Simulation summary

Compound, Space group, Case, Theory, Remark, Result, measured
Bi4Te3, No. 166, -, HSE06+D3(BJ), -, calculated band-gap energy 0.00 eV, -
Y6Sc2O, No. 225, -, MACE-MPA-0 (machine-learned potential), -, modulus of rigidity (Hill average) 25.80 GPa; Young's modulus (Voigt–Reuss–Hill average) 66.94 GPa; elastic constant C11 70.87 GPa; elastic constant C12 47.11 GPa; elastic constant C44 43.06 GPa; Poisson's ratio from the Hill-averaged bulk and shear moduli 0.297, -
Li2ZnGeSe4, No. 121, -, OFR2, -, calculated band-gap energy 1.45 eV, "Li2ZnGeSe4 (Pc): band gap = 2.5 eV (powder, diffuse reflectance)"
Pt2CuAl, No. 10, -2% uniaxial strain along [001], MACE-MPA-0 (machine-learned potential), -, ΔE vs. the undeformed cell 2.599 meV per atom; longitudinal stress in uniaxial tension (+) or compression (−) -2.777 GPa, -
RbFeO6I, No. 149, -, SCAN, -, magnetic moment per atom 0.22 Bohr magnetons per atom, -
Pt2GeSi, No. 129, on the lattice of Ni2GeSi, r2SCAN meta-GGA, -, electronic density of states near the Fermi level (within about 0.2 eV) 0.096 states/eV per atom, -
In2BiS4, Imma, +3% uniaxial strain along [010], PET-MAD-S 1.6 (machine-learned potential), doubtful: it relaxed to a cell whose proportions differ from the given one's by over 8%, volume 25.7 Å³ per atom, -
Mg2Hg3S4Se, I-4m2, -, r2SCAN meta-GGA, -, min. optical phonon freq. at Γ (imag. as negative) 18.63 cm-1, -
YCo5, No. 191, -1% uniaxial strain along [11-20], DFT (PBEsol), -, calculated band-gap energy 0.00 eV, -
InAl3As2P2, No. 156, "-1.5% uniaxial strain along [11-20], other dimensions held", DD-PBE0, -, calculated minimum vertical band gap 2.275 eV, -
C8H8Br4, No. 14, at 0.5 GPa, rVV10, -, hole eff. mass (directional harmonic avg.) 1.403 m0, -
inverse Heusler Mn2CoGe, No. 216, -0.75% biaxial strain in the (001) plane, DFT (PBEsol), doubtful, volume 11.2 Å³ per atom, -